Computed values

| compound | space group | case | theory | remark | result | measured |
|---|---|---|---|---|---|---|
| GeSe4Ti | Cmmm | - | PBE | - | electronic DOS in a window of about ±0.2 eV centered on the Fermi energy 0.424 states/eV per atom | - |
| SbScSeTe2 | P2_1/m | (001) in-plane biaxial strain of -4.5% | LDA | - | calculated smallest direct gap 0.549 eV | - |
| delafossite silver indium oxide | - | - | r2SCAN | without LO-TO splitting | highest-frequency Γ mode without LO–TO splitting 610 cm⁻¹ | highest zone-centre phonon = 614 cm⁻¹ (3-layer polytype, powder, Raman) |
| indium gallium aluminum oxide (In2GaAlO6) | Cm | - | PBEsol | - | V/N 11.7 A^3/atom | - |
| B2TaNbO8 | I-4m2 | +1% uniaxial strain along [110] | LDA | - | calculated bandgap 3.04 eV | - |
| tantalum niobium oxide (TaNbO5) | P1 | P1 site ordering, fraction of unlike pairs = 33% | PBE | doubtful: the cell may not be fully relaxed | calculated bandgap 1.84 eV | - |
| CaCu5-type Co5La | - | +1% uniaxial deformation along [1-100], cell otherwise fixed | PBEsol | - | mean distance to the closest neighbouring atom 2.503 Å; shortest bond length from Co to its first coordination sphere 2.426 Å; largest Co–ligand distance in the first coordination shell 2.491 Å | - |
| 4H-copper | - | +1% uniaxial deformation along [11-20] | PET-OMat-S (machine-learned potential) | - | frequency of the lowest Γ-point optical mode (negative values denote imaginary frequencies) 73.73 cm⁻¹ | - |